r2SCAN+SOC run on MoCuAl (P4/nmm, #129) finished: volume = 14 Å³ per atom
DFT-PBEsol run on Ta6GaSb (Pm-3, #200) finished: bulk modulus K = 197 GPa
DFT (LDA) run on Zr6CoIn2 (P-62m, #189) finished: DOS near EF (about ±0.2 eV) = 1.324 states/eV per atom
rVV10 run on NaH2N (P-421m, #113) (remark: without LO-TO splitting) finished: highest-frequency Γ mode without LO–TO splitting = 3267 cm⁻¹ [experimental value: NaH2N (Fddd): highest zone-centre phonon = 3261 cm⁻¹ (powder, 295 K, Raman spectroscopy)]
DFT (LDA) run on BaPt2As (I-42d, #122), under an applied pressure of 0.5 GPa finished: calculated band gap = 0.0 eV
AM05 run on Mg2Co3Ga (R-3m), -1% biaxial strain in the (0001) plane finished: net magnetic moment μ = 0.6 μ_B/atom
SevenNet-l3i5+D3(BJ) (machine-learned potential) run on AgGa4AlS8 (P-42m, #111) finished: bulk modulus K = 42 GPa
PET-OMAD-S (machine-learned potential) run on ScTiP2 (I41/amd, #141) (remark: without LO-TO splitting) finished: highest-frequency Γ mode without LO–TO splitting = 413 cm⁻¹